According to DFT-r2SCAN, MoVTe4 (P-6m2) (biaxially strained by +1.5% in the (0001) plane, cell otherwise fixed) has a N(E) within ~0.2 eV of EF of 0.153 states/eV per atom, a DOS spin polarization near EF of 53.97 % and a highest spin moment of any atom of 1.278 μB.

At the optB88-vdW level, TiMoN2 (P-6m2) shows a N(E) within ~0.2 eV of EF of 0.601 states/eV per atom and a Fermi-surface average of vF of 2.447 10⁵ m/s.

At the DFT-PBEsol level, rocksalt cerium phosphide (remark: doubtful) shows a N(E) within ~0.2 eV of EF of 2.088 states/eV per atom and a DOS spin polarization near EF of 43.27 %.

According to DFT-PBEsol, Fe4Co (Fmmm) (remark: doubtful) has a N(E) within ~0.2 eV of EF of 1.004 states/eV per atom.

At the PBE+D3(BJ) level, Ga2B3N4Sb (R3m) (remark: doubtful) shows a N(E) within ~0.2 eV of EF of 0.083 states/eV per atom.

According to DFT-r2SCAN, Hf2MoRu3Si3 (Amm2) (remark: doubtful: the average over energy may be far from the value at the Fermi level itself, and can even change the other way) has a N(E) within ~0.2 eV of EF of 0.556 states/eV per atom.

According to DFT-r2SCAN, RuNiCu2 (R3m) has a N(E) within ~0.2 eV of EF of 0.915 states/eV per atom and a Fermi-surface average of vF of 3.468 10⁵ m/s.

At the DFT-PBE level, NbSSe (P-6m2) shows a N(E) within ~0.2 eV of EF of 0.891 states/eV per atom.

According to RPBE, CaCu5-type SrCu5 (P6/mmm) has a N(E) within ~0.2 eV of EF of 0.469 states/eV per atom.

At the WC level, delta-AuSn (P63/mmc) (+3% [0001]/[11-20] shear strain) shows a N(E) within ~0.2 eV of EF of 0.323 states/eV per atom and a Fermi-surface average of vF of 11.29 10⁵ m/s.

According to PW91, AuAgSb (P4/nmm) has a N(E) within ~0.2 eV of EF of 0.327 states/eV per atom.

At the DFT-PBE level, L21 Ni2MnGa shows a N(E) within ~0.2 eV of EF of 0.690 states/eV per atom, a Fermi-surface average of vF of 4.289 10⁵ m/s, a DOS spin polarization near EF of -33.96 % and a highest spin moment of any atom of 3.414 μB. Measurements on it find an ordered moment of 3.84 μB (L2_1 austenite, for Mn, neutron diffraction).

According to DFT-PBEsol, indium (In) (I-43d) ((001) biaxial strain, ε = -2%) (remark: doubtful: the k-mesh, or the interpolation on it, may be too coarse) has a N(E) within ~0.2 eV of EF of 0.489 states/eV per atom.

According to DFT-PBE, MoSb2 (Pnnm) ((001) biaxial strain, ε = +1.6%) has a N(E) within ~0.2 eV of EF of 1.058 states/eV per atom.

At the DFT-PBEsol level, BTaC2 (P3m1) (cell parameters taken from BVC2) shows a N(E) within ~0.2 eV of EF of 0.353 states/eV per atom.

According to r2SCAN+D4, Be2BiBr (P3m1) has a N(E) within ~0.2 eV of EF of 0.098 states/eV per atom.

According to DFT-PBE, cobalt monosilicide (CoSi) (P63/mmc) has a N(E) within ~0.2 eV of EF of 0.882 states/eV per atom and an E − E(P213) of 690.3 meV atom⁻¹.

At the DFT-PBEsol level, Mg2Ag3Zn (R-3m) shows a N(E) within ~0.2 eV of EF of 0.360 states/eV per atom.

At the DFT-r2SCAN level, Pb2NCl (R-3m) shows a N(E) within ~0.2 eV of EF of 0.086 states/eV per atom.

According to DFT-PBE, ScTi3C4 (Cmmm) has a N(E) within ~0.2 eV of EF of 0.270 states/eV per atom.

According to DFT (LDA), ordered Ta0.5Nb0.5Ru3 (P4/mmm) (ε_[100] = -0.75%, uniaxial) has a N(E) within ~0.2 eV of EF of 1.161 states/eV per atom.

According to revPBE, FeSi-type manganese monosilicide has a N(E) within ~0.2 eV of EF of 0.593 states/eV per atom, a DOS spin polarization near EF of -56.50 % and a highest spin moment of any atom of 1.012 μB. In experiments on MnSi (P213), the ordered moment is 0.4 μB (cubic B20, for Mn, 0 K).

According to DFT-PBEsol, TiNiSi4 (F222) (at 5 gigapascals) has a N(E) within ~0.2 eV of EF of 0.555 states/eV per atom.

According to DFT-PBEsol, TaHfSe4 (P2/m) has a N(E) within ~0.2 eV of EF of 0.346 states/eV per atom.